First-principles data

Rb4AuI2Cl (space group P2/m, monoclinic); r2SCAN+D3(BJ)-ATM+SOC (remark: doubtful); average electron effective mass 1.01 m0
TiNbCAs (space group P-6m2); SCAN; formation energy per atom -0.9 eV atom⁻¹
Ga4Al2BP7 (space group R3m, rhombohedral); HSE06 hybrid DFT; average electron effective mass 0.24 m0
Rh3Hg2Sb (space group P-3m1, trigonal); HSE12s+SOC; DOS near EF (about ±0.2 eV) 0.524 states/eV per atom
W2TiSi2C5 (space group R3m, rhombohedral), uniaxial [0001] strain of +2%; GGA-PBEsol; atomic volume 12 Å³ per atom
TaNbW2Mo8 (space group P-1, triclinic); rev-vdW-DF2; DOS near EF (about ±0.4 eV) 0.528 states/eV per atom
MgRhZn (space group Pm, monoclinic); vdW-DF2; DOS near EF (about ±0.2 eV) 0.341 states/eV per atom
CuPbAsO4 (space group P-1, triclinic); HSE06 hybrid DFT (remark: doubtful: it includes the strain energy of another functional's geometry); formation energy per atom -1.2 eV atom⁻¹
RbBiS2 (space group R-3m, rhombohedral); rSCAN; atomic volume 29 Å³ per atom
CdZn3Se2Te2 (space group R3m); r2SCAN meta-GGA; calculated minimum vertical band gap 0.457 eV
Ti2Co3NiAl6 (space group I4mm, tetragonal), pressurized to 6 GPa; r2SCAN meta-GGA; atomic volume 12 Å³ per atom
Cd3Hg3Se5Te (space group P3m1, trigonal), -1.5% (10-10) biaxial strain; PET-OMat-S (machine-learned potential) (remark: without LO-TO splitting); ω_max(Γ) 178 cm-1
PtCu2Al2 (space group Cm, monoclinic); HSE06 hybrid DFT; formation energy per atom -0.6 eV atom⁻¹
Ca2AuBi (space group Fm-3m, cubic), biaxially strained by -2.25% in the (001) plane, cell otherwise fixed; r2SCAN meta-GGA; wavenumber of the lowest-lying optical phonon at the Brillouin zone centre (negative if imaginary) 39.22 cm-1
Ba2GaSi (space group Amm2, orthorhombic); SevenNet-0 (machine-learned potential); bulk modulus K 24 GPa
2H-VSe2 (space group P63/mmc); DFT-LDA (remark: doubtful); atomic volume 18 Å³ per atom
SrMg2AsBi (space group P3m1); DFT-LDA (remark: doubtful: it includes the strain energy of another functional's geometry); formation energy per atom -0.8 eV atom⁻¹
NbRhPtZn (space group F222, orthorhombic); PBEsol+DMFT; highest long-lived on-site d-electron moment in the paramagnetic (PM) phase 0.137 μ_B; maximum instantaneous local moment of a d shell 1.718 μ_B; effective mass enhancement 1.123
Zn3PI3 (space group Pm, monoclinic), uniaxial [100] strain of -1.2%; HSE03; calculated minimum vertical band gap 2.847 eV
Ta2O5 (space group Pmmn, orthorhombic); rVV10; calculated minimum vertical band gap 2.801 eV; vs measured: Ta2O5 (Amm2): band gap = 4.0 eV (powder, diffuse reflectance)
hexagonal-diamond Ge (space group P63/mmc, hexagonal), uniaxial [1-100] strain of -2%; optB88-vdW; E(ε) − E(0) 3.216 meV per atom; uniaxial tensile stress (negative in compression) -2.198 GPa
WNi2 (space group Immm); r2SCAN+rVV10; atomic volume 12 Å³ per atom
CaGeIn4O8 (space group R3m, rhombohedral); r2SCAN meta-GGA; formation energy per atom -1.9 eV atom⁻¹
alpha-Ti (space group P63/mmc, hexagonal), +2.4% (10-10) biaxial strain; HSE06 hybrid DFT; atomic volume 18 Å³ per atom; vs measured: unstrained Ti (P63/mmc): volume = 17.64 Å³/atom (diffraction)